Calculated properties

BaMgBiH in P4/nmm | r2SCAN+D3(BJ) | calculated band-gap energy: 1.04 eV
ZrTa2C3 in C2/c, (010) face, 4.8 Å thick film | r²SCAN | calculated band-gap energy: 0.00 eV
SrPtAs in I41md, (100) surface, 12.8 Å film | LDA | calculated band-gap energy: 0.00 eV; vs experiment: bulk SrPtAs (P63/mmc): band gap = 0 eV (a metal, no gap)
NaAg2Cl3 in I4/mmm | HISS | calculated band-gap energy: 3.61 eV
orthorhombic CaTiO3 in Pnma | HSE06 | calculated band-gap energy: 3.93 eV; vs experiment: band gap = 3.6 eV (orthorhombic)
Ag4CdHgSn2S4Se4 in P1 | HSE06 | calculated band-gap energy: 0.89 eV
MnCr2WO8 in Cmmm, (100) face, 9.5 Å thick film | WC (remark: not the ground state) | calculated band-gap energy: 0.00 eV
FePt2Pd2Ni3 in P2/m | r²SCAN | calculated band-gap energy: 0.00 eV
BaSc2As2 in I4/mmm, (101) face, 8.3 Å thick film | r²SCAN | calculated band-gap energy: 0.00 eV
Mg5CdS6 in C2/m, (010) face, 11.1 Å thick film | HSE06 | calculated band-gap energy: 2.46 eV
Sr3SeTeS in C2/m | r2SCAN+SOC | calculated band-gap energy: 2.20 eV
La6As3Bi2Sb in C2/m | HSE06 | calculated band-gap energy: 0.00 eV